First-principles data

[rVV10] vanadium rhenium selenide (VReSe4) (space group Cm, no. 8): atomic volume = 21.0 A^3/atom
[HSE06 hybrid DFT] iron cobalt silicide (Fe3CoSi4) (space group R3, no. 146): N(E) within ~0.2 eV of E_F = 0.140 states/eV per atom, spin polarisation near the Fermi level = 85.98 %, largest atomic spin magnetic moment = 1.852 μ_B
[ωB97X] Ba2SeH2 (space group I4/mmm, no. 139), +1.6% uniaxial strain along [100], other dimensions held: calculated minimum direct band gap = 7.568 eV
[TPSS] Tl3AsSe3 (space group R3m, no. 160), +0.75% uniaxial strain along [1-100]: atomic volume = 29.6 A^3/atom; vs experiment: unstrained Tl3AsSe3 (R3m): volume = 28.50 Å³/atom (diffraction)
[WC+SOC] Mg-Ir-Pt-Al compound Mg4IrPtAl2 (space group P-6m2, no. 187), +2% biaxial strain in the (0001) plane: N(E) within ~0.2 eV of E_F = 0.489 states/eV per atom
[HLE17] tetragonal rutile SnO2: calculated band gap E_g = 1.48 eV; vs experiment: band gap = 3.6 eV (n-type)
[HSE06 hybrid DFT] CdGeP2 (space group P-4m2), on the lattice of CdSnP2: N(E) within ~0.2 eV of E_F = 0.024 states/eV per atom
[rMS-RPBEl] Ta-Nb compound TaNb9 (space group P4/mmm, no. 123), +2% biaxial strain in the (001) plane (remark: doubtful: the k-mesh, or the interpolation on it, may be too coarse): N(E) within ~0.2 eV of E_F = 1.604 states/eV per atom
[r2SCAN meta-GGA] Cs3Rb2CuBiSb (space group R3m, no. 160): atomic volume = 43.3 A^3/atom
[MACE-MPA-0+D3(BJ) (machine-learned potential)] In5AlAs4Sb2 (space group Pmm2, no. 25): atomic volume = 29.6 A^3/atom
[PET-OMat-S (machine-learned potential)] W-Ta-Mo-Ni compound WTaMoNi5 (space group Cm, no. 8): B_0 = 225 GPa
[MACE-MPA-0 (machine-learned potential)] Sc4SiTe3 (space group Pm-3m, no. 221) (remark: without LO-TO splitting): highest phonon wavenumber at q = 0 (without LO–TO splitting) = 230 1/cm
[HSE06 hybrid DFT] rock-salt InAs (space group Fm-3m, no. 225), at 2 GPa: N(E) within ~0.2 eV of E_F = 0.445 states/eV per atom, mean magnitude of the group velocity on the Fermi surface = 9.761 10⁵ m/s
[DFT-LDA] PdPtSe2O6 (space group P-1, no. 2), -3% uniaxial strain along [001], other dimensions held: electron effective mass m* = 1.39 mₑ
[GGA-PBEsol] Na2Sb2SeS3 (space group C2/m, no. 12): formation energy = -0.66 eV per atom
[r2SCAN meta-GGA] rubidium vanadium bromide (RbVBr6) (space group F-43m, no. 216), +3% uniaxial strain along [001]: E_strained − E_unstrained = 0.488 meV atom⁻¹, σ_uniaxial (tensile > 0) = 0.169 GPa
[HSE06 hybrid DFT] titanium nickel silicide (TiNiSi3) (space group Cmmm, no. 65): formation energy = -0.44 eV per atom
[r2SCAN meta-GGA] Ga5AlAs2Sb4 (space group C2, no. 5): mean distance between the arsenic site and the 4 closest atoms = 2.486 angstrom
[r2SCAN meta-GGA] CuGaSnSe4 (space group Imma): calculated band gap E_g = 0.28 eV; vs experiment: CuGaSnSe4 (tetragonal): band gap = 1.42 eV
[HSEsol] potassium zinc cobalt hydride (KZnCoH6) (space group P312, no. 149), on the lattice of RbZnCoH6: calculated band gap E_g = 3.09 eV
[DFT-LDA] SnS (space group P21/m): formation energy = -0.56 eV per atom; vs experiment: SnS (Pnma): formation enthalpy = -100 kJ/mol (298 K)
[WC] Co-Pd compound Co5Pd (space group P-3m1, no. 164), on the lattice of Ir5Pd: net magnetic moment μ = 1.59 μ_B/atom
[SevenNet-0 (machine-learned potential)] copper scandium aluminum selenide (Cu2ScAlSe4) (space group I-42m, no. 121): minimum optical phonon frequency ω_min at the Γ point (imaginary modes negative) = 42.12 1/cm
[rev-vdW-DF2] Hf3S2SeTe3 (space group R3, no. 146): formation energy = -1.20 eV per atom